Experimentally, TiPt (Pmma) has a = 4.59 Å (powder, X-ray diffraction, on the paper's own axes). Calculations on alpha-TiPt with DFT (PBEsol) yield a unit-cell edge length a of 4.569 Å, a lattice constant b of 2.740 Å, a cell parameter along the c axis of 4.821 Å, a density of 13.37 g/cm³, a mean nearest-neighbor separation of 2.723 Å and a shortest interatomic distance of 2.723 Å.
Calculations on Zn2STe (P-4m2) with DFT (PBE) yield a unit-cell edge length a of 4.114 Å and a cell parameter along the c axis of 5.783 Å.
With DFT (PBE), we obtain for iodine incorporated on the sulfur sublattice (3-fold site) in a sheet of Bi4 S3 Te3 (1 in 6) a unit-cell edge length a of 4.345 Å, a lattice constant b of 7.369 Å, a thickness between the outermost atoms of 7.689 Å, a doped-site bond distance d_avg, averaged over the 3 nearest neighbours of 3.252 Å and a per-atom area change ΔA/A_0 of 4.255 %.
As measured, CdF2 (Fm-3m) has a = 5.4 Å (fluorite, 298 K) and a density of 6.33 g/cm³ (298 K). Calculations on fluorite cadmium difluoride (Fm-3m) with DFT (PBE) yield a unit-cell edge length a of 5.491 Å, a density of 6.033 g/cm³, a mean nearest-neighbor separation of 2.378 Å and a shortest interatomic distance of 2.378 Å.
Calculations on a (001)-oriented film of germanium(IV) oxide (GeO₂) (about 9 Å thick) with DFT (PBE) yield a unit-cell edge length a of 4.487 Å, a mean nearest-neighbor separation of 1.831 Å and a thickness between the outermost atoms of 7.586 Å.
Calculations on sulfur incorporated on the carbon sublattice in tetragonal columbium carbide (NbC) (I4/mmm) (under +1.6% of biaxial strain in the (001) plane, 12.5% S) with DFT (PBEsol) yield a unit-cell edge length a of 3.196 Å, a cell parameter along the c axis of 4.533 Å, a doped-site bond distance d_avg, averaged over the 6 nearest neighbours of 2.436 Å and a per-atom volume change ΔV/V_0 of 2.553 %.
Calculations on tellurium incorporated on the arsenic sublattice (site 2 of 2) in orthorhombic As3 In4 P1 (Pmm2) (16.7% Te) with DFT (PBE) yield a unit-cell edge length a of 4.398 Å, a lattice constant b of 8.848 Å, a cell parameter along the c axis of 6.220 Å, a doped-site bond distance d_avg, averaged over the 4 nearest neighbours of 2.938 Å and a per-atom volume change ΔV/V_0 of 4.965 %.
Measurements on Bi2Se3 (R-3m) find a = 4.14, c = 28.7 Å (tetradymite, 298 K) and a density of 7.51 g/cm³ (tetradymite). Calculations on paraguanajuatite (dibismuth triselenide) with PBE+D3(BJ) yield a unit-cell edge length a of 4.145 Å, a cell parameter along the c axis of 28.43 Å, a density of 7.710 g/cm³, a mean nearest-neighbor separation of 2.905 Å and an average spacing between adjacent layers of 9.478 Å.
Calculations on tetragonal Al4 Pd1 Zn1 (I422) with DFT (PBE) yield a unit-cell edge length a of 6.216 Å and a cell parameter along the c axis of 5.055 Å.
With DFT (PBEsol), we obtain for Al substituting for Zn in Mg3Zn2O5 (R-3m) (1 in 14) a unit-cell edge length a of 3.000 Å, a cell parameter along the c axis of 36.69 Å, a doped-site bond distance d_avg, averaged over the 6 nearest neighbours of 1.967 Å and a per-atom volume change ΔV/V_0 of 0.421 %.
Calculations on W3Mo2 (Fmmm) with DFT (PBE) yield a unit-cell edge length a of 3.175 Å, a lattice constant b of 4.504 Å, a cell parameter along the c axis of 22.41 Å, a density of 15.41 g/cm³, a mean nearest-neighbor separation of 2.745 Å and a shortest interatomic distance of 2.744 Å.
With r2SCAN+D3(BJ), we obtain for monoclinic Pt1 Se2 Te2 Ti1 (Pm) a unit-cell edge length a of 6.219 Å, a lattice constant b of 3.743 Å, a cell parameter along the c axis of 6.256 Å, a density of 7.483 g/cm³, a mean nearest-neighbor separation of 2.572 Å and a conventional-cell β of 90.02 °.